First-principles data

According to r²SCAN0, Mg2SiO4 [Cmc21] has a net moment of 0.0 μB per atom.
At the DFT (r2SCAN) level, Th3P4-type Th3As4 shows an energy of formation of -1.6 eV per atom.
According to hybrid DFT (HSE06), tetragonal AlInN2 [No. 122] has a calculated band gap of 2.6 eV. Measurements on Al0.5In0.5N (alloy, wurtzite, P63mc) find an optical gap of 2.56 eV (film, sputtered on sapphire, degenerate n-type 10^20-10^21 cm-3, Burstein-Moss shifted).
According to DFT-PBE, monoclinic TiCrO3F [No. 9] has a volume of 11 Å³ per atom.
At the hybrid DFT (HSE06) level, NaMnF4 [P21/c] shows a narrowing of the HSE06 gap on aligning the spins of 0.06 eV and a HSE06 gap with parallel spins of 3.86 eV.
At the DFT (r2SCAN) level, Ce3Al4Si6 [P-3m1] shows a calculated band gap of 0.0 eV.
At the PBE+U level, rhombohedral NiFe2O4 (nickel ferrite) [No. 160] shows an energy of formation of -1.5 eV per atom. In experiments on NiFe2O4 (alloy, Fd-3m), the formation enthalpy is -1071 kJ/mol, or -1.585 eV/atom (298.15 K, assessed experimental thermochemistry).
According to hybrid DFT (HSE06), SOCl2 [P-1] has a calculated least direct gap of 4.67 eV.
At the r²SCAN+rVV10 level, tetragonal SnGeSi2S8 [No. 81] shows a volume of 24 Å³ per atom.
At the DFT (r2SCAN) level, tetragonal RuLiAs [No. 129] shows a volume of 16 Å³ per atom.
At the r²SCAN+U level, orthorhombic FeF4 (iron tetrafluoride) [No. 43] shows an energy above competing phases of 37 meV/atom.
According to DFT (r2SCAN), ScZr8In [P21/m] has a shear modulus of 43 GPa and a Young's modulus of 111 GPa.